Calculated properties

## Sc$_2$SeTe$_2$ [R$\bar{3}$m, #166], +2.25% shear strain between [1-100] and [11-20]
r2SCAN+rVV10 results
energy relative to the unstrained structure: 1.468 meV atom⁻¹
shear stress: 0.761 GPa

## Hf$_5$VPd$_4$ [Cmmm, #65]
BLYP results
remark: doubtful: it includes the strain energy of another functional's geometry
formation enthalpy: -0.43 eV per atom

## BiInSb$_2$Se$_6$ [Imm2, #44]
MS-B86bl results
remark: doubtful: it includes the strain energy of another functional's geometry
formation enthalpy: -0.04 eV per atom

## BN [F-43m], +2.4% uniaxial strain along [001]
r²SCAN results
cell volume per atom: 6.0 Å^3/atom
experiment: unstrained BN (F-43m): volume = 5.91 Å³/atom (diffraction)

## Cs2SnHgBr6 [R-3]
mTASK results
remark: doubtful
electron effective mass: 0.19 m_0

## KNaLi2Be4P4 [C2/m]
PBEsol results
unit-cell edge length a: 17.69 Å
cell length b: 3.660 Å
c-axis lattice parameter: 6.345 Å
mass density: 2.043 g cm⁻³
⟨d$_{NN}$⟩: 2.380 Å
β angle of the conventional unit cell: 111.0 °

## YAlWO6 [P312]
LDA results
remark: doubtful: it includes the strain energy of another functional's geometry
formation enthalpy: -3.19 eV per atom

## zinc blende ZnO
GW (G0W0 from PBEsol) results
calculated E$_g$: 1.71 eV
experiment: band gap = 3.27 eV (zinc blende)

## Ag$_3$NbS$_2$TeSe [Cm, #8], -2% biaxial strain in the (001) plane
r²SCAN results
cell volume per atom: 28.4 Å^3/atom

## Na2HgSiTe4 [I-42m]
MACE-MPA-0 (machine-learned potential) results
softest optical mode frequency at q = 0 (negative if unstable): 25.17 cm^-1

## NaLiCu2S2 [Imm2]
LDA results
remark: doubtful: it includes the strain energy of another functional's geometry
mixing energy relative to NaCuS and LiCuS in the P63/mmc structure: 17.91 meV atom⁻¹

## MgBeGe$_2$P$_4$ [I$\bar{4}$, #82], +1% biaxial strain in the (110) plane
HSE06 results
remark: without LO-TO splitting
maximum zone-center phonon frequency (no LO-TO splitting): 523 cm^-1